NiTeO$_{3}$(0 0 1) surface [Pnma] / HSE06, as a correction to r²SCAN+U / electron affinity χ calculated with HSE06: 2.38 eV / HSE06 depth of the valence band maximum below the vacuum level: 6.19 eV
Na$_{3}$BiO$_{4}$ [P2/c] / r²SCAN+rVV10 / cell volume per atom: 12.8 Å3/atom; vs measured: volume = 13.08 Å³/atom (diffraction)
Cd$_{2}$Si$_{2}$AsP$_{3}$ [C2] / HSE06 hybrid DFT / computed electronic band gap: 1.88 eV
Ta$_{3}$GaSi [Pmc2$_{1}$] / r2SCAN meta-GGA (remark: 49% if the elements aren't told apart) / area fraction of the dominant facet family in the Wulff shape: 27.3 %
Fe$_{2}$Co$_{2}$Al$_{7}$ [I4/mmm] / r²SCAN, from the Fermi surface / average plasma frequency: 2.12 eV
ZrCrMn [Pm] / r2SCAN meta-GGA / highest magnetic moment on any atom: 3.24 Bohr magnetons / saturation magnetization: 0.00 T / spin polarization ratio at the Fermi energy (absolute value): 23 %
BaHo2O4 [Pnma] / r2SCAN meta-GGA / K$_{0}$: 130 GPa
Fr$_{3}$As$_{2}$Cl$_{9}$ [Pnma] / r2SCAN meta-GGA / mass per unit volume: 4.24 g/cm3 / E$_{compound}$ − E$_{competing}$ phases: 5 meV per atom
double perovskite Ba2ScTaO6 [Fm-3m] / r2SCAN meta-GGA / computed electronic band gap: 3.63 eV; vs measured: band gap = 4.66 eV (powder, diffuse reflectance)
Rb2InGe4As7 [Cm], (40-1) surface / r2SCAN meta-GGA / γ$_{surf}$: 0.34 J/m^2
CuAu-I ordered InGaAs2 [P-4m2], (112) surface / the study of adsorption in HSE06 (starting from r²SCAN's structures) / ΔE$_{ads}$(CO) at the HSE06 level: -0.21 eV
Y$_{2}$O$_{2}$(O$_{2}$) [C2/m] / DD-RSH-CAM with spin-orbit coupling / computed electronic band gap: 7.28 eV
CsBi$_{4}$Se$_{7}$ [C2/m] / r2SCAN meta-GGA / shear modulus G: 13 GPa / tensile modulus: 31 GPa
MgCd$_{2}$Se$_{3}$(0 1 0) surface [Imm2] / r²SCAN+rVV10 / γ$_{surf}$: 0.49 J/m^2
Hf15WO32 [Cm] / r2SCAN meta-GGA / K$_{0}$: 241 GPa
Li$_{2}$In$_{2}$SiSe$_{6}$(1 1 0) surface [Cc] / r2SCAN meta-GGA / γ$_{surf}$: 0.30 J/m^2
UPt [Cmcm] / r2SCAN meta-GGA / K$_{0}$: 116 GPa
LaRh$_{2}$Al$_{2}$ [P4/nmm] / r2SCAN meta-GGA / computed electronic band gap: 0.00 eV
Rb$_{4}$SiS$_{4}$ [P4$_{2}$/nmc] / r²SCAN+rVV10 / K$_{0}$: 23 GPa
Hf$_{2}$TiN$_{2}$(0 1 0) surface [C2/m] / RPBE / DFT-RPBE adsorption energy E$_{ads}$ of H: -0.81 eV
BaS$_{2}$(1 0 $\bar{1}$) surface [C2/c] / r²SCAN+rVV10 / γ$_{surf}$: 0.36 J/m^2
AgGe2Te3 [P-3m1] / r²SCAN+rVV10 / total magnetic moment per atom: 0.00 μB/atom
BaPb$_{4}$Zr$_{2}$Ti$_{3}$O$_{15}$ [Pm] / HSE06 hybrid DFT / cell volume per atom: 13.7 Å3/atom
ordered MgSe$_{0.5}$S$_{0.5}$(1 1 2) surface [P$\bar{4}$m2] / RPBE / DFT-RPBE adsorption energy E$_{ads}$ of H: 1.92 eV